Calculations on In2Al2PAs3 [R3m] with LDA yield a lattice constant a of 4.088 Å and a lattice constant c of 40.17 Å. When SnSeS (alloy, P-3m1) is measured, the band gap is 1.59 eV (nanostructure, diffuse reflectance). Calculations on a (110) slab of SnSeS [Imma] (5.4 Å thick) with LDA yield a calculated band gap of 0.67 eV. Calculations on a sheet of Hf2TeSe3 [P-3m1] (2 layers) with PBEsol yield a vacuum work function of 5.03 eV. When Au (fcc, Fm-3m) is measured, the mean surface energy is 1.4 J/m². Calculations on a (001) slab of gold [Im-3m] (14.9 Å thick) with PBE yield a surface energy per unit area of 1.01 J/m^2. Measurements on GeO2 (rutile, P42/mnm) find a band gap of 4.68 eV. With PBE, we obtain for α-PbO2-type GeO2 [Pbcn] a calculated band gap of 1.75 eV. Calculations on neutral B_i in NbWMoSi6 (niobium tungsten molybdenum silicide) [Fmm2] (27-atom supercell, elemental reference states) with r²SCAN yield a defect formation energy of 0.89 eV. Calculations on a (100) slab of BaSrHfZrO6 [I-4] (8.8 Å thick) with revTPSS (remark: doubtful: it includes the strain energy of another functional's geometry) yield a surface energy per unit area of 1.25 J/m^2. Calculations on neutral V_Te (site 4 of 4) in Cd2Zn3SeTe4 [Cm] (30-atom host supercell) with PBEsol yield an average displacement of first-nearest-neighbor atoms away from the defect site of -0.062 Å and a max. displacement of host atoms of 1.054 Å. With PBE, we obtain for a (11-20) slab of CuPt-ordered InGaSb2 [R3m] (4.5 Å thick) a valence band maximum below the vacuum level of 4.84 eV. With PBE, we obtain for W substituting for Hf (site 1 of 2) in Hf3TiN4 [Cmmm] (16.7% W) a lattice constant a of 6.278 Å, a b of 8.904 Å, a lattice constant c of 3.155 Å, an average nearest-neighbor distance at the 6-coordinate dopant site of 2.243 Å and an atomic volume change ΔΩ/Ω_0 of -1.746 %. With PBEsol, we obtain for a (11-20) slab of hexagonal molybdenum phosphide (8.0 Å thick) a vacuum work function of 4.56 eV. With PBE, we obtain for a (001) slab of galena (lead sulfide) (17.5 Å thick) (remark: doubtful: it includes the strain energy of another functional's geometry) a surface energy per unit area of 0.14 J/m^2. Calculations on V4Co2Ni2Si3Ge [Fmm2] with BLYP (remark: doubtful: it includes the strain energy of another functional's geometry) yield an energy relative to the composition-weighted average of V2CoNiSi2 and V2CoNiGe2 in their P-4m2 forms of -1.716 meV per atom. Calculations on Pb4S3Se [R-3m] with PBE yield a calculated largest spacing between adjacent energy levels near the Fermi level of 0.387 eV and a calculated HOMO-LUMO gap of 0.387 eV. With HSE06@PBE, we obtain for a (100) slab of PdPtS2 (palladium platinum sulfide) (approximately 9 Å in thickness, {101}-oriented with respect to the parent tetragonal axes) a calculated minimum direct band gap of 1.143 eV. Calculations on a (101) slab of CuAl2-type AgIn2 (8.9 Å thick) with PBEsol (remark: doubtful) yield an average DOS within approximately ±0.2 eV of the Fermi level of 0.389 states/eV per atom. With PBEsol, we obtain for a (110) slab of zincblende indium phosphide (4.2 Å thick) a mean nearest-neighbor separation of 2.481 Å, a film thickness t from the outermost nuclear positions of 2.560 Å and a shortest interatomic distance of 2.481 Å. Calculations on Sn_Ga (site 3 of 3) in Ga3AlO6 (gallium aluminum oxide) [Cm] (1/9 substitution) with PBEsol (remark: doubtful) yield a M_tot per cell of 0.211 μ_B and a maximum local spin moment of 0.025 μ_B. Calculations on neutral V_Te (next to 3 Sc) in ScGe2SbTe5 [P3m1] (36-atom host supercell) with rev-vdW-DF2 yield an average displacement of first-nearest-neighbor atoms away from the defect site of 0.115 Å and a max. displacement of host atoms of 0.194 Å. With PBEsol, we obtain for Zr_Nb in half-Heusler niobium iron antimonide (25% Zr-doped) a calculated HOMO-LUMO gap of 0.000 eV. When SiO2 (amorphous) is measured, the electron affinity is 0.9 eV (298 K). Calculations on a (001) slab of α-cristobalite silica (7.0 Å thick) with PBE+D3 yield an EA of 4.45 eV. Calculations on a (100) slab of Hf2CSi [Pmn21] (4.8 Å thick) with r²SCAN yield a vacuum work function of 3.57 eV. With LDA, we obtain for a (110) slab of ZrTiGe2Si2 [F222] (6.5 Å thick) (remark: doubtful: it includes the strain energy of another functional's geometry) a surface energy per unit area of 1.96 J/m^2. Calculations on Sr3CaZn2W2O12 [P1] with vdW-DF-C09 yield a heat of formation of -2.90 eV per atom. Calculations on a (100) slab of t-hafnium oxide (8.9 Å thick) with LAK yield a valence band maximum below the vacuum level of 5.39 eV. Calculations on Zn_Al in rocksalt aluminum arsenide (6.25% Zn-doped) with PBEsol (remark: doubtful: the k-mesh, or the interpolation on it, may be too coarse) yield an average DOS within approximately ±0.4 eV of the Fermi level of 0.388 states/eV per atom. Calculations on the (110) surface of Ca3BN3 [P4/mmm] (10.0 Å film) with PBE (remark: doubtful: it includes the strain energy of another functional's geometry) yield a surface energy per unit area of 0.65 J/m^2. Calculations on intermetallic TiCo5 [R32] with MEAM (force field) yield a maximum zone-centre phonon frequency ω_max of the modelled cell of 312.3 cm^-1 and an alloy formation energy referenced to the P63/mmc phases of titanium and cobalt of -175.0 meV per atom. Calculations on neutral Se_Ni in ullmannite-type NiSbSe (24-atom supercell, elemental reference states) with PBEsol yield a defect formation energy of 1.88 eV. Calculations on a (100) slab of intermetallic GaAl2 [C2/m] (21.1 Å thick) with SevenNet-l3i5 (machine-learned potential) yield a surface energy per unit area of 0.41 J/m^2. With r²SCAN, we obtain for SiGeS4O12 [P-1] an energy relative to the composition-weighted average of GeS2O6 and SiS2O6 in their P21/c forms of 1.549 meV per atom. When undoped Hf3S5Se (alloy, P-3m1) is measured, the band gap is 1.73 eV (300 K, optical absorption edge). Calculations on Zr_Hf (site 3 of 3) in Hf3S5Se [P3m1] (1/12 substitution) with HSE06@PBE yield a calculated largest spacing between adjacent energy levels near the Fermi level of 1.390 eV and a calculated HOMO-LUMO gap of 1.390 eV.